Simulation summary

HSE06 run on ordered SrMg₀.₅Zn₀.₅, slab cut parallel to the (110) plane, approx. thickness 8 Å, Ga instead of the outermost Mg finished: computed VBM–CBM gap = 0.00 eV
PBEsol+SOC run on La2FeCoO6 [R-3] finished: net magnetization = 0.50 Bohr magnetons per atom
r2SCAN+D3(BJ) run on Bi₂In₂STe₅ [P2/m, no. 10] finished: In–neighbour distance averaged over the 6 closest atoms = 2.977 Å
HSE06 run on (100) InMnF₃ surface [C2/m, no. 12], thickness t = 10.8 Å (remark: not the ground state) finished: average nearest-neighbor distance = 2.087 Å, separation of the film's two opposite outermost atomic planes = 9.378 Å, minimum distance between any two atoms = 1.986 Å
PBEsol run on SrCaU₂O₈ [P2/m, no. 10] (remark: doubtful) finished: average electron effective mass = 3.90 m_0
rev-vdW-DF2 run on SnGeSSe [P2₁/m, no. 11] finished: hole effective mass (harmonic mean over directions) = 0.249 m_0
HSE06 run on Ti3NbCo8 [Cm], Ta substituting for Ti (next to 12 Co and 4 Ti), 1 in 9 (remark: doubtful: the cells may differ in a second way, such as a distortion that only some of them made, so their differences needn't come from the stated change) finished: density of states within about 0.4 eV of the Fermi energy = 0.882 states/eV per atom
MS1 run on Nb2W4C3N3 [P3m1], Ta substituting for Nb (next to 6 C), 25% Ta finished: density of states within about 0.4 eV of the Fermi energy = 0.250 states/eV per atom
HSE12s run on Nb8Ir [I4/mmm], (110) surface, 6.8 Å film finished: density of states within about 0.2 eV of the Fermi energy = 0.812 states/eV per atom
r2SCAN run on SnGe₅Te₆ [Pm, no. 6] finished: cell parameter a = 4.464 Å, b-axis length = 12.71 Å, length of lattice vector c = 6.174 Å
r2SCAN-L run on (0001) CoNi₂ surface [P-3m1, no. 164], thickness t = 6.0 Å finished: net magnetization = 1.07 Bohr magnetons per atom
r2SCAN+rVV10 run on ordered RuCl₂.₅I₀.₅ [Amm2, no. 38], tin on the ruthenium site (Sn_Ru), site fraction 1/8 finished: ΔE_sub = -0.94 eV
r2SCAN run on Ta₃GaC₂ [P6₃/mmc, no. 194], neutral missing tantalum atom (v_Ta) (3-fold site), 48-atom cell, chemical potentials of the pure elements finished: formation energy = 3.10 eV
HISS run on Cu2HgSnSTe3 [Cm], In substituting for Hg, 1 in 4 finished: density of states within about 0.4 eV of the Fermi energy = 0.149 states/eV per atom
OFR2 run on SrCu₂O₃ [Cmmm, no. 65], cerium on the strontium site (Ce_Sr), site fraction 1/6 finished: density of states within about 0.4 eV of the Fermi energy = 0.396 states/eV per atom
HSE06 run on Ti₄WAl₂C₃ [R3m, no. 160], neutral missing titanium atom (v_Ti) (site 3 of 4), 40-atom cell, chemical potentials of the pure elements (remark: doubtful: it includes the strain energy of another functional's geometry) finished: formation energy = 6.13 eV
LDA run on RbZn₂BO₃Br₂ [R32, no. 155] finished: computed maximum bandgap in the neighbourhood of the Fermi energy = 3.601 eV, computed electronic gap between occupied and empty levels = 3.601 eV [lab value: optical gap 5.79 eV (UV absorption edge)]
PBEsol run on CuIn₅S₄Se₄ [P-42m, no. 111], neutral selenium on the indium site (Se_In) (next to 4 Se), supercell size: 28 atoms (remark: doubtful) finished: net magnetic moment of the simulation cell (spin only) = 0.333 μ_B, largest on-site spin moment = 0.078 μ_B
r2SCAN+SOC run on W₃MoCu₂Al₁₀ [P4/mmm, no. 123], germanium on the aluminum site (Ge_Al) (next to 6 Al, 2 Cu, 1 Mo and 3 W), site fraction 1/20 finished: density of states within about 0.4 eV of the Fermi energy = 0.195 states/eV per atom
HSE06 run on InGa₇P₇As [Cm, no. 8], neutral arsenic self-interstitial (Asᵢ), supercell size: 32 atoms finished: computed maximum bandgap in the neighbourhood of the Fermi energy = 0.906 eV, computed electronic gap between occupied and empty levels = 0.444 eV, net magnetic moment of the simulation cell (spin only) = 1 μ_B, largest on-site spin moment = 0.145 μ_B
HSEsol run on (10-10) BaMnP₂S₈ surface [P-3, no. 147], thickness t = 10.0 Å finished: net magnetization = 0.25 Bohr magnetons per atom
r2SCAN run on Zr4SiC2P [P-6m2] finished: density of states within about 0.2 eV of the Fermi energy = 0.315 states/eV per atom
r2SCAN run on Ca₂Mg₆Y [P6/mmm, no. 191] finished: volume = 28.0 Å³/atom
PET-OMAD-S (machine-learned potential) run on Cs₂GeCl₄Br₂ [I4/mmm, no. 139] (remark: without LO-TO splitting) finished: highest phonon wavenumber at q = 0 (without LO–TO splitting) = 289 cm-1